First-principles data

crystal	space group	case	method	remark	result	experiment
In<sub>2</sub>Al<sub>2</sub>Te<sub>3</sub>S<sub>3</sub>	Cm	-	r2SCAN+D3(BJ)	-	S–neighbour distance averaged over the 2 closest atoms 2.325 Å; Te–neighbour distance averaged over the 2 closest atoms 2.745 Å	-
barium nickelate	P6<sub>3</sub>mc	uniaxially strained by -3% along [11-20]	r²SCAN	doubtful	lowest q = 0 optical phonon frequency ν<sub>opt</sub> (minus sign if imaginary) 33.97 cm^-1; average electronic part of the relative permittivity 5.643; static refractive index n(0) averaged over directions 2.376	-
Cd2STe	Pmn21	-	Stillinger-Weber (force field)	without LO-TO splitting	highest optical phonon frequency at Γ 358 cm^-1	-
BaAg<sub>2</sub>Sn<sub>2</sub>	I4/mmm	-	r2SCAN+SOC	-	average volume per atom 27.0 Å3/atom	volume 26.26 Å³/atom (diffraction)